DFT results

Experiment gives Rb2SnAs2 (Ibam) a volume of 36.15 Å³/atom (diffraction). We ran r2SCAN+rVV10 on Rb2SnAs2 in Ibam and found that its volume per atom is 35.9 Å³ per atom. We ran r²SCAN on the orthorhombic perovskite CaO3Ru (010) surface and found that its ΔE_ads of undissociated H2 at the r²SCAN level is -0.11 eV. We ran G0W0@r2SCAN, before the exciton on orthorhombic Ga2MoO6 in #60 and found that its computed QP gap E_g (G₀W₀, no e–h interaction) is 3.27 eV. Measurements on InLiS2 (orthorhombic, Pna21) find a density of 3.54 g/cm³. We ran r²SCAN on trigonal InLiS2 in #156 and found that its calculated density is 3.76 g/cm^3, its energy relative to competing phases is 54 meV/atom and its atomisation energy per atom is 3.54 eV/atom. When rutile O2Ru (face: (0 0 1)) is calculated with PBEsol, the area fraction of {001} facets in the Wulff shape is 0.0 %. When BaO3Ti (tetragonal, P4mm) is measured, the smallest direct gap is 3.13 eV (single crystal, 298 K, from k^2 extrapolation, optical absorption edge) and the band gap is 3.3 eV. When hexagonal BaO3Ti in #194 is calculated with HSE06, the computed minimum direct energy gap is 3.33 eV and the computed band gap in the presence of spin-orbit coupling is 3.33 eV. We ran r²SCAN on the orthorhombic FeHf3N (130) surface in #63 and found that its surface energy γ is 1.96 J/m^2. We ran r²SCAN on the hexagonal AlFe3Sc2 (11-23) surface in #194 and found that its surface energy γ is 1.92 J/m^2. When the (01-18) surface of Y4Se3S in R-3m is calculated with r²SCAN, the surface energy γ is 0.57 J/m^2. We ran r²SCAN on tetragonal CrPd5PtTe2 in #107 and found that its computed band gap is 0.00 eV. When the (105) surface of La4Zn2O in I4/mmm is calculated with r2SCAN+rVV10, the surface energy γ is 1.03 J/m^2. When orthorhombic GePtSb in #61 is calculated with r²SCAN, the modulus of elasticity in shear is 77 GPa and the elastic modulus is 192 GPa. When tetragonal Be2Nd2O7Si in #113 is calculated with r²SCAN, the E_form is -3.38 eV/atom. We ran r²SCAN on the orthorhombic Si3Sr2Zn (010) surface in #69 and found that its surface energy γ is 1.00 J/m^2. We ran r²SCAN on the neutral V_{Si} defect in delta-Gd2O7Si2 in #62 and found that its net magnetic moment of the vacancy supercell relative to the pristine supercell is 0.00 μ_B. Experiment gives ZrS2 (P-3m1) a formation enthalpy of -138 kcal/mol, or -1.99 eV/atom (298 K). When 1T-ZrS2 in P-3m1 is calculated with r2SCAN+rVV10, the E_form is -1.80 eV/atom. We ran r²SCAN on orthorhombic LiMgN in #62 and found that its compression modulus is 104 GPa. When CdAl4Sb4S in R3m is calculated with r2SCAN+rVV10, the calculated density is 4.33 g/cm^3, the energy relative to competing phases is 16 meV/atom and the atomisation energy per atom is 3.42 eV/atom. When AlSe in R3m is calculated with HSE06+D3, the E_form is -0.78 eV/atom. When the tetragonal GeVZr (001) surface in #139 is calculated with RPBE, the ΔE_H (RPBE) is -0.41 eV. When tetragonal NbO4Rh in #109 is calculated with r²SCAN, the calculated density is 6.41 g/cm^3, the energy relative to competing phases is 12 meV/atom and the atomisation energy per atom is 5.92 eV/atom. When orthorhombic AlNO2Zn2 in #36 is calculated with r2SCAN+rVV10, the volume per atom is 11.2 Å³ per atom. When Ge2LiN3 (Cmc21) is measured, the optical gap is 3.9 eV (at room temperature, by diffuse reflectance, on a powder). We ran G0W0@r2SCAN on orthorhombic Ge2LiN3 in #36 and found that its quasi-particle gap from single-shot GW is 4.82 eV. When tetragonal Ca4Sb2Te in #122 is calculated with an optimally tuned hybrid (PBE-based), the tuned short-range Fock exchange fraction α is 32.1 % and the spread of the WF selected for tuning is 4.23 Å². We ran RPBE on Zr2O in P312 (remark: −0.84 eV on another face) and found that its ΔE_H (RPBE) is -1.10 eV. When monoclinic Nb5Se8 in #12 is calculated with r2SCAN+rVV10, the E_form is -1.02 eV/atom. We ran r²SCAN on Y3BiSe2 in C2/m and found that its net spin moment is 0.00 Bohr magnetons per atom. When the neutral V_{C} defect in tetragonal C5Ti4W in #87 (C-rich) is calculated with r²SCAN, the E_f is 0.43 eV. We ran r²SCAN on the (111) surface of W2Si in I4/mcm and found that its surface energy γ is 2.77 J/m^2. When scheelite O4SrW is calculated with HSE06, the computed minimum direct energy gap is 6.07 eV and the computed band gap in the presence of spin-orbit coupling is 6.03 eV. We ran r²SCAN on the monoclinic IrSeSn (11-1) surface in #14 and found that its surface energy γ is 1.21 J/m^2. We ran r²SCAN on orthorhombic BNiW in #62 and found that its volume per atom is 10.2 Å³ per atom.